Computed values

SrRhGa$_3$ in I4mm, No. 107
functional: PBEsol+DMFT
highest long-lived on-site d-electron moment in the paramagnetic (PM) phase: 0.037 μ_B
max. instantaneous d moment: 1.121 μ_B
quasiparticle mass enhancement: 1.034

YSi2 in P6/mmm, +2.4% uniaxial strain along [1-100]
functional: GGA-PBEsol
lowest zone-center optical phonon frequency (negative if imaginary): 136.2 cm⁻¹

Y$_2$CuIn in Fm-3m, No. 225
functional: DFT-LDA
remark: without LO-TO splitting
top zone-centre optical mode: 159 cm⁻¹

La2Pt4ZnAg3 in C222, -2% biaxial strain in the (100) plane
functional: SevenNet-l3i5 (machine-learned potential)
E(ε) − E(0): 8.175 meV atom⁻¹
mean biaxial stress (tension positive): -3.183 GPa

Al$_3$PO$_7$ in R3m, No. 160
functional: GGA-PBEsol
cell volume per atom: 10.2 Å³/atom

zinc-blende mercury sulfide, [001] axis strained uniaxially by +1%
functional: r²SCAN
cell volume per atom: 26.1 Å³/atom
expt.: unstrained HgS (F-43m): volume 25.05 Å³/atom (diffraction)

Zr$_2$TiMoN$_4$ in I4/mmm, No. 139
functional: mBEEF
DOS near E$_F$ (about ±0.2 eV): 0.593 states/eV per atom

ordered Al$_{0.25}$Sc$_{0.25}$In$_{0.5}$N in P2/m, No. 10
functional: mBEEF
hole conductivity effective mass (directional harmonic mean): 0.472 m_0

RhCo4 in I4/m
functional: r2SCAN+rVV10
DOS near E$_F$ (about ±0.4 eV): 0.832 states/eV per atom
spin polarization near the Fermi level: -65.03 %
largest on-site spin moment: 2.010 μ_B

Ta2VSiC4 in P3m1, on the lattice of Ta2NbSiC4
functional: GGA-PBEsol
remark: without LO-TO splitting
top zone-centre optical mode: 638 cm⁻¹

elpasolite cesium sodium indium chloride
functional: r²SCAN
cell volume per atom: 29.6 Å³/atom

tetragonal barium peroxide in I4/mmm, No. 139, [001], [110] shear strain component = +1.2%
functional: r²SCAN
remark: without LO-TO splitting
top zone-centre optical mode: 909 cm⁻¹
expt.: unstrained BaO2 (I4/mmm): highest zone-centre phonon 843 cm⁻¹ (powder, Raman)

MgGa$_2$ in R-3m, No. 166
functional: GGA-PBEsol
cell volume per atom: 20.9 Å³/atom
expt.: MgGa2 (P63/mmc): volume 19.01 Å³/atom (diffraction)

ordered ZnS$_{0.6}$Te$_{0.4}$ in R3m, No. 160
functional: Stillinger-Weber (force field)
lowest zone-center optical phonon frequency (negative if imaginary): 43.90 cm⁻¹

V3N2 in R-3c
functional: r²SCAN
calculated energy band gap: 0.00 eV

ordered WNbSi$_{1.5}$Ge$_{0.5}$ in Pm, No. 6
functional: WC
calculated energy band gap: 0.00 eV